Formula & Symmetry & Case & Method & Remark & Result & observed \\
\hline
cubic HfPbO3 & - & - & PBE & - & density 10.06 g/cm³; lattice constant a 4.153 Å & - \\
InAl2Bi3 & P3m1 & - & PET-MAD-S 1.6 (machine-learned potential) & - & volume 34.2 Å³ per atom & - \\
elpasolite Cs2LiLaCl6 & Fm-3m & at 3 GPa & PBE & - & lattice constant a 10.42 Å; density 3.662 g/cm³; mean distance to the nearest neighbour 2.748 Å; shortest distance from La to its first shell of neighbours 2.730 Å; longest distance from La to its first shell of neighbours 2.730 Å; change in volume -11.28 % & Cs2LiLaCl6 (elpasolite (cubic K2NaAlF6 type), Fm-3m) at ambient pressure: a = 10.724 Å (powder X-ray diffraction); Cs2LiLaCl6 (elpasolite, Fm-3m): density 3.3 g/cm³ (single crystal, Ce-doped) \\
VHfB2 & #31 & - & PBE & - & density of states within about 0.2 eV of the Fermi level 0.412 states/eV per atom & - \\
WSe2 & - & sheet & HSE06 & - & calculated smallest direct gap 2.183 eV & - \\
In2RhLi & #225 & - & PBE & - & density of states within about 0.2 eV of the Fermi level 0.383 states/eV per atom; mean Fermi velocity 8.790 10⁵ m/s; Drude plasma energy (mean over directions) 6.822 eV; resistivity times mean free path, ρλ (mean over directions) 9.606 10⁻¹⁶ Ω m² & - \\
Al5P3As2 & #160 & - & PBEsol & - & calculated band gap 1.22 eV & - \\
Al2Ga2P3Sb & #6 & - & MACE-MPA-0 (machine-learned potential) & - & volume 22.7 Å³ per atom & - \\
Pb2SnSe3 & P-3m1 & - & SevenNet-0 (machine-learned potential) & - & shear modulus (Hill average) 18.41 GPa; Young's modulus (Hill average) 48.23 GPa; elastic constant C11 66.73 GPa; elastic constant C12 25.28 GPa; elastic constant C13 35.69 GPa; elastic constant C33 53.57 GPa & - \\
NiCoO4 & - & 2D slab & PBE & - & net magnetic moment 0.17 μB per atom & - \\
Nb2Mo2HfN5 & #107 & - & PBE & doubtful: it includes the strain energy of another functional's geometry & formation energy -0.84 eV per atom & - \\
AlGa3O6 & #146 & - & GW (G0W0 from PBE) & - & calculated smallest direct gap 5.054 eV & Al0.5Ga1.5O3 (alloy, monoclinic beta, C2/m): band gap 5.15 eV (film, XPS energy loss onset) \\
KCuWN2 & P-4m2 & - & PBEsol & - & calculated band gap 0.00 eV & - \\
IrNa2O3 & #12 & - & SevenNet-l3i5 (machine-learned potential) & - & volume 11.8 Å³ per atom & - \\
V2LaKO7 & #123 & - & r2SCAN & - & largest spin moment on one atom 0.000 μB & - \\
AlPtY & #189 & - & PET-OMat-S (machine-learned potential) & - & lowest optical phonon at the zone centre (negative if imaginary) 78.69 cm⁻¹ & - \\